{"formula": "zinc monoarsenide", "sg": "Pbca, No. 61", "xc": "r2SCAN0", "cell parameter a [Å]": 5.644, "b lattice parameter [Å]": 7.250, "lattice constant c [Å]": 7.557, "observed": "a = 5.673, b = 7.275, c = 7.557 Å (300 K, diffraction, on the paper's own axes)"}
{"formula": "C15 HfCo2", "xc": "r2SCAN meta-GGA", "cell parameter a [Å]": 6.881, "observed": "a = 6.918 Å (C15 Cu2Mg type)"}
{"formula": "double perovskite cesium sodium iron chloride", "sg": "Fm-3m, No. 225", "case": "geometry from r2SCAN+U with rVV10 dispersion", "xc": "r2SCAN0", "calculated band-gap energy [eV]": 4.34, "observed": "optical gap = 2.48 eV (at 90 K, by optical absorption, on a single crystal)"}
{"formula": "zircon-type scandium phosphate", "xc": "HSEsol", "calculated smallest direct band-gap energy E_g,dir [eV]": 7.12}
{"formula": "NH6AsO4", "sg": "I-42d", "xc": "r2SCAN+D3", "calculated band-gap energy [eV]": 5.12}
{"formula": "dolomite (calcium magnesium carbonate)", "xc": "DFT (PBEsol)", "mean atomic volume [A^3/atom]": 10.6, "observed": "volume = 10.67 Å³/atom (diffraction)"}
{"formula": "BaFe2Se3", "sg": "Pnma, No. 62", "xc": "AM05", "spin magnetic moment of Fe [Bohr magnetons]": 2.06, "observed": "ordered moment = 2.75 μB (for Fe, 5 K, neutron powder diffraction)"}
{"formula": "jeppeite (potassium hexatitanate)", "sg": "C2/m, No. 12", "case": "structure from r2SCAN relaxation", "xc": "DD-RSH-CAM", "calculated band-gap energy [eV]": 5.85, "observed": "band gap = 3.5 eV (powder)"}
{"formula": "BaAl4Se7", "sg": "Pc", "xc": "HSE06 hybrid DFT", "calculated smallest direct band-gap energy E_g,dir [eV]": 3.47}
{"formula": "magnesium niobate", "sg": "Pbcn, No. 60", "xc": "r2SCAN0", "low-frequency dielectric constant": 20.3, "observed": "static permittivity = 21.7 (powder, microwave dielectric measurement)"}
{"formula": "tausonite (strontium titanate)", "xc": "HSE06+D3", "orientation-averaged shear modulus G [GPa]": 134, "Young's modulus of a randomly oriented polycrystal [GPa]": 329, "ν (polycrystalline)": 0.232, "single-crystal elastic constant C11 [GPa]": 388, "single-crystal elastic constant C12 [GPa]": 114, "single-crystal elastic constant C13 [GPa]": 114, "observed": "shear modulus = 115 GPa, Young's modulus = 267 GPa, Poisson's ratio = 0.23, C11 = 318 GPa (single crystal), C12 = 100.64 GPa (cubic, single crystal, 298 K)"}
{"formula": "cubic lanthanum oxide", "sg": "Ia-3, No. 206", "xc": "revPBE+D3", "cell parameter a [Å]": 11.345, "observed": "a = 11.42 Å"}